Simulation summary

We ran PBE+D3(BJ) on Mo3 Re1 S5 Se3 (No. 156) (under uniaxial strain of +2% in the [11̄00] direction) and found that its mean transverse strain is -0.396 %.

We ran PET-MAD-S 1.6+D3(BJ) (machine-learned potential) on Y₅AlAs₆ (yttrium aluminum arsenide) (No. 187) and found that its formation energy is -1.3 eV/atom.

When Bi1 Ge1 S4 Sb1 (No. 119) is calculated with LDA (remark: without LO-TO splitting), the highest zone-center phonon frequency is 231 cm-1.

When cubic CsGeCl₃ is calculated with AM05, the mean electron effective mass is 0.16 m_e.

As measured, Bi2S3 (bismuthinite, Pnma) has a density of 6.78 g/cm³. When Bi₂S₃ (bismuth sulfide) (No. 166) is calculated with PBE+D3(BJ), the lattice constant a is 4.011 Å, the lattice constant c is 27.35 Å, the density is 6.719 g/cm³, the mean distance to the nearest neighbour is 2.777 Å, the shortest distance from S to its first shell of neighbours is 2.730 Å and the longest distance from S to its first shell of neighbours is 2.965 Å.

When Ta₃WC₄ (tantalum tungsten carbide) (No. 166) is calculated with PET-MAD-S 1.6 (machine-learned potential), the volume is 11 Å³/atom.

We ran PBE on an isolated sheet of Mo2 S1 Se3 (remark: doubtful) and found that its electron affinity is 3.8 eV.

When alpha-SbO₂ is calculated with SCAN (remark: doubtful: it includes the strain energy of another functional's geometry), the energy relative to the C2/c structure is 1.66 meV/atom.

Experimentally, MgSiAs2 (I-42d) has an optical gap of 1.83 eV (at an unstated temperature). We ran LDA on chalcopyrite MgSiAs2 (I-42d) and found that its calculated band gap is 1.4 eV.

When Cd₂ZnTe₃ (cadmium zinc telluride) (No. 44) (-1% isotropic strain within the (010) plane) is calculated with bond-order (force field), the energy relative to the unstrained cell is 1.552 meV/atom and the mean in-plane stress, positive in tension is -0.788 GPa.

When CdZn4S4Se (R3m) (+2.25% shear strain between [1-100] and [0001]) is calculated with PBE (remark: doubtful: the differences between the cells may be largely numerical noise or rounding), the mean electron effective mass is 0.13 m_e.

As measured, unstrained Ba2 Cl1 Cu1 O2 (R-3m) has a volume of 24.99 Å³/atom (diffraction). When Ba2 Cl1 Cu1 O2 (No. 166) (-2% isotropic strain within the (0001) plane) is calculated with PBEsol, the volume is 24 Å³/atom.

When PbSnSe₂ (lead tin selenide) (No. 166) (under uniaxial strain of +1.2% in the [112̄0] direction) is calculated with PBEsol, the energy relative to the unstrained cell is 0.740 meV/atom and the uniaxial stress, positive in tension is 0.714 GPa.

We ran PBE on HfZr₃Ti₂N₆ (hafnium zirconium titanium nitride) (No. 38) (+3% (001) biaxial strain, out-of-plane dimension fixed) and found that its density of states within about 0.4 eV of the Fermi level is 0.412 states/eV per atom, its energy relative to the unstrained cell is 36.75 meV/atom and its mean in-plane stress, positive in tension is 16.22 GPa.

When ScGaAlN₃ (scandium gallium aluminum nitride) (No. 156) is calculated with PBE, the lowest optical phonon at the zone centre (negative if imaginary) is 125.3 cm⁻¹, the mean electronic relative permittivity is 8.052, the long-wavelength refractive index (mean over directions) is 2.838 and the birefringence (extraordinary less ordinary index) is -0.042.

When the Co-Ni-Al compound CoNi₂Al (No. 166) is calculated with LDA, the net magnetic moment is 0.5 μB/atom.